Simulation summary

Compound & Space group & System & Method & Volume [Å³/atom] & lab value \\
\hline
triclinic copper(II) tungstate & P-1, triclinic & at 6 GPa & PET-OMat-S (machine-learned potential) & 11.0 & CuWO4 (P-1) at ambient pressure: volume 11.02 Å³/atom (diffraction) \\
In2BSbAs2 & Imm2, orthorhombic & - & SevenNet-l3i5 (machine-learned potential) & 25.8 & - \\
CuAlF4 & P-43m, cubic & at 2 GPa & LDA & 12.5 & - \\
Cu4Al5 & P-1, triclinic & - & HSE06 & 14.0 & - \\